First-principles data

crystal; space group; functional; remark; result; observed
BeCdSeTe; Pmm2; SG4; -; atomic volume 25 Å³/atom; -
rhombohedral YBaB₂O₆; R-3; WC; -; atomic volume 14 Å³/atom; -
K2ZrTeO6; Fm-3m; SevenNet-0 (machine-learned potential); -; formation enthalpy -2.1 eV per atom; -
trigonal RbScCdBr₆ (rubidium scandium cadmium bromide); P312; GGA-PBEsol; doubtful; average electron effective mass 1.01 m0; -
rhombohedral SrBaTe₂O₈; R-3; GGA-PBEsol; -; formation enthalpy -1.6 eV per atom; -
tetragonal Sr₄Bi₂O (strontium bismuth oxide); I4/mmm; HSEsol; -; calculated band-gap energy 1.4 eV; -
MgAuZn2; I-4m2; GGA-PBEsol; -; "frequency of the lowest Γ-point optical mode (negative values denote imaginary frequencies) 99.87 cm^-1; ρ_ph(300 K) in the ab plane 6.960 μΩ cm; c-axis electron-phonon resistivity at 300 K 11.00 μΩ cm; EPC constant λ 0.366; conduction-electron mean free path at 300 K 14.15 nm"; -
FeSi-type GaPd; -; rSCAN; doubtful: it includes the strain energy of another functional's geometry; formation enthalpy -0.7 eV per atom; formation enthalpy -143 kJ/mol (give or take 0.024, by high-temperature direct synthesis calorimetry)